Within GGA-PBEsol, IrSn2 in Fm-3m is found to have a V/N of 21 Å³/atom. Experimentally, it has a volume of 21.22 Å³/atom (diffraction).

The point defect Te$_\text{I}$ in Cs$_2$CaCl$_2$I$_2$ in I4/mmm (substitution level 1/10) was studied in r2SCAN meta-GGA (remark: doubtful), where its cell parameter along the c axis equals 19.17 Å.

Li$_2$NiCu$_9$ in P$\bar{3}$m1 was studied in WC, where its ΔE$_f$ equals 0.0 eV atom⁻¹.

Mo$_8$Co$_3$Ir$_5$ in Fmm2 was studied in GGA-PBEsol, where its ΔE$_f$ equals -0.2 eV atom⁻¹.

Within TPSSh, the point defect P$_\text{O}$ (next to 2 Cd and 2 Sn) in MgCd$_2$Sn$_3$O$_6$ in P1 (substitution level 1/12) is found to have a calculated widest band gap in the vicinity of the Fermi level of 0.864 eV, a calculated E$_{gap}$ (HOMO-LUMO) of 0.800 eV, a total spin moment per cell of 1 Bohr magnetons and a highest spin moment of any atom of 0.207 Bohr magnetons.

a NiSnSb$_2$(11$\bar{2}$0) slab in P3m1 (4.1 Å slab) was studied in HSE06 hybrid DFT, where its electronic DOS in a window of about ±0.2 eV centered on the Fermi energy equals 0.449 states/eV per atom.

Within GGA-PBEsol, MgMnF$_4$ in C2/c is found to have a bulk modulus B of 84 GPa.

Within r2SCAN meta-GGA, a HfTi$_2$Al$_2$(100) slab in P4/mbm (3.7 Å slab) is found to have a surface energy of 2.1 J/m2.